Calculated properties

| crystal | symmetry | theory | volume [Å³/atom] | lab value |
|---|---|---|---|---|
| Ir4Cd2B3 | Imm2 | r²SCAN+rVV10 | 13.0 | - |
| Al2 Se4 Zn1 | I-4 | DFT (r2SCAN) | 24.2 | volume = 23.58 Å³/atom (diffraction) |
| Se1 Zn1 | P-3m1 | r²SCAN+rVV10 | 23.0 | Se1 Zn1 (F-43m): volume = 22.76 Å³/atom (diffraction) |
| Bi2 Mg1 S4 | Cm | r²SCAN+rVV10 | 25.1 | - |
| Bi2 Er1 Ni1 | P4/nmm | DFT (r2SCAN) | 23.6 | - |
| Ba2 Fe1 O6 Sn1 | I4/mmm | r²SCAN+U | 13.4 | - |
| Ba1 Hg2 Mg1 S4 | I222 | r²SCAN+rVV10 | 25.9 | - |
| Cl12 Na2 Pb1 Zn3 | P-31m | rev-vdW-DF2 | 23.4 | - |